Computed values

rhombohedral Sn5Si9 (space group R3m) / PBE / near-Fermi-level density of states (DOS, window half-width ≈ 0.4 eV): 0.071 states/eV per atom
monoclinic Nb3WNi4Si4 (space group Pm), in the Nb3WPd4Si4 lattice / PBEsol / near-Fermi-level density of states (DOS, window half-width ≈ 0.4 eV): 0.628 states/eV per atom
hexagonal RbAu4Tl6 (space group P-6m2) / r2SCAN (remark: doubtful) / near-Fermi-level density of states (DOS, window half-width ≈ 0.4 eV): 0.361 states/eV per atom
NbW3Se8 (space group Imm2) / TPSS (remark: doubtful) / near-Fermi-level density of states (DOS, window half-width ≈ 0.4 eV): 0.263 states/eV per atom
NaVPO5 (space group C2/c), no spin / r2SCAN / near-Fermi-level density of states (DOS, window half-width ≈ 0.4 eV): 0.481 states/eV per atom / energy relative to the ferromagnetically initialized configuration: 498.7 meV per V atom
Ca4Mg7Zn (space group Amm2), -1% biaxial strain in the (001) plane / PBEsol / near-Fermi-level density of states (DOS, window half-width ≈ 0.4 eV): 0.652 states/eV per atom / mean in-plane stress σ∥ (positive = tensile): -0.725 GPa
monoclinic ordered Zr0.25Ti0.75MoSi2 (space group C2) / PBE / near-Fermi-level density of states (DOS, window half-width ≈ 0.4 eV): 0.602 states/eV per atom
trigonal ordered WSnS2.5Te1.5 (space group P3m1) / r²SCAN+D3(BJ) / near-Fermi-level density of states (DOS, window half-width ≈ 0.4 eV): 0.218 states/eV per atom
CrIn2O4 (space group Fd-3m) / PBEsol (remark: not the ground state; doubtful) / near-Fermi-level density of states (DOS, window half-width ≈ 0.4 eV): 0.466 states/eV per atom
Ti4GeSi7 (space group C2), +1.2% uniaxial strain along [001] / PBEsol / near-Fermi-level density of states (DOS, window half-width ≈ 0.4 eV): 0.378 states/eV per atom
trigonal ordered Si1.5Ge0.5C (space group P3m1), pressurized to 1.5 GPa / PBE / near-Fermi-level density of states (DOS, window half-width ≈ 0.4 eV): 0.187 states/eV per atom
tetragonal Fe3SeTe2 (space group P4mm), uniaxially strained by -1.5% along [100] / PBE+D3(BJ) / near-Fermi-level density of states (DOS, window half-width ≈ 0.4 eV): 0.717 states/eV per atom / electron spin polarization in an energy window around EF: 5.23 % / largest local spin magnetic moment μ_spin: 2.074 μB / strain energy per atom: 0.863 meV per atom / tension-positive uniaxial stress: -0.951 GPa
trigonal TaNb2WC2 (space group P3m1), (0001) biaxial strain, ε = -3% / PBE / near-Fermi-level density of states (DOS, window half-width ≈ 0.4 eV): 0.391 states/eV per atom / strain energy per atom: 42.12 meV per atom / mean in-plane stress σ∥ (positive = tensile): -16.98 GPa
hexagonal Be2Os (space group P63/mmc) / PBEsol / near-Fermi-level density of states (DOS, window half-width ≈ 0.4 eV): 0.513 states/eV per atom
trigonal Re3NbS5Se3 (space group P3m1) / optB88-vdW / near-Fermi-level density of states (DOS, window half-width ≈ 0.4 eV): 0.800 states/eV per atom
MgV2O4 (space group Imma), +1.5% shear strain between [100] and [001] / PBE / near-Fermi-level density of states (DOS, window half-width ≈ 0.4 eV): 0.425 states/eV per atom / electron spin polarization in an energy window around EF: 92.40 % / largest local spin magnetic moment μ_spin: 2.028 μB / strain energy per atom: 0.617 meV per atom / shear stress: 1.237 GPa; vs experiment: unstrained MgV2O4 (tetragonally distorted spinel, I-4m2): ordered moment 0.47 μB (for V, neutron diffraction)
orthorhombic Sr2CaPb3O9 (space group Cmmm) / PBEsol (remark: doubtful) / near-Fermi-level density of states (DOS, window half-width ≈ 0.4 eV): 0.059 states/eV per atom
tetragonal AuMnSb (space group I-4m2) / PBE / near-Fermi-level density of states (DOS, window half-width ≈ 0.4 eV): 0.286 states/eV per atom / largest local spin magnetic moment μ_spin: 4.110 μB; vs experiment: AuMnSb (F-43m): ordered moment 4.2 μB (for Mn)
orthorhombic ordered NbW0.5Mo0.5S4 (space group Pmm2) / r²SCAN+D3(BJ) / near-Fermi-level density of states (DOS, window half-width ≈ 0.4 eV): 0.398 states/eV per atom
trigonal In4Al2N3Sb3 (space group P3m1) / LAK / near-Fermi-level density of states (DOS, window half-width ≈ 0.4 eV): 0.156 states/eV per atom
trigonal ordered ReS1.5Se0.5 (space group P-3m1) / optB86b-vdW / near-Fermi-level density of states (DOS, window half-width ≈ 0.4 eV): 0.845 states/eV per atom
monoclinic Nb2TiCrN4 (space group P2/m) / PBEsol / near-Fermi-level density of states (DOS, window half-width ≈ 0.4 eV): 0.546 states/eV per atom / largest local spin magnetic moment μ_spin: 2.299 μB
orthorhombic ordered PtGe0.25Si0.75 (space group Cmc21), (001) biaxial strain, ε = -1% / TPSS / near-Fermi-level density of states (DOS, window half-width ≈ 0.4 eV): 0.251 states/eV per atom
monoclinic FeMgO2 (space group C2/m) / PBE (remark: not the ground state; doubtful) / near-Fermi-level density of states (DOS, window half-width ≈ 0.4 eV): 0.550 states/eV per atom
SnGe3 (space group Cm), +3% shear strain between [001] and [100] / PBE+SOC / near-Fermi-level density of states (DOS, window half-width ≈ 0.4 eV): 0.102 states/eV per atom
orthorhombic HfWTi2O8 (space group Cmm2) / PBEsol / near-Fermi-level density of states (DOS, window half-width ≈ 0.4 eV): 0.417 states/eV per atom / electron spin polarization in an energy window around EF: 29.85 % / largest local spin magnetic moment μ_spin: 0.619 μB
tetragonal Mn3FeNi12 (space group P4/mmm) / PBEsol / near-Fermi-level density of states (DOS, window half-width ≈ 0.4 eV): 0.937 states/eV per atom / electron spin polarization in an energy window around EF: 5.65 % / largest local spin magnetic moment μ_spin: 2.949 μB
HfTi3Nb2N6 (space group P4/mmm) / r2SCAN / near-Fermi-level density of states (DOS, window half-width ≈ 0.4 eV): 0.415 states/eV per atom
monoclinic TaPO (space group P21/c) / r2SCAN / near-Fermi-level density of states (DOS, window half-width ≈ 0.4 eV): 0.314 states/eV per atom
orthorhombic dicobalt germanide (Co2Ge) (space group Pnma) / SCAN / near-Fermi-level density of states (DOS, window half-width ≈ 0.4 eV): 0.694 states/eV per atom / electron spin polarization in an energy window around EF: -39.21 % / largest local spin magnetic moment μ_spin: 1.214 μB
trigonal ordered Ta1.5Nb1.5VN4 (space group P3m1), -2.4% (0001) biaxial strain, out-of-plane dimension fixed / PBEsol / near-Fermi-level density of states (DOS, window half-width ≈ 0.4 eV): 0.116 states/eV per atom / strain energy per atom: 32.94 meV per atom / mean in-plane stress σ∥ (positive = tensile): -22.52 GPa
trigonal Au5CuSn6 (space group P-3m1), (0001) biaxial strain, ε = -0.8% / PBEsol / near-Fermi-level density of states (DOS, window half-width ≈ 0.4 eV): 0.331 states/eV per atom / strain energy per atom: 1.454 meV per atom / mean in-plane stress σ∥ (positive = tensile): -1.332 GPa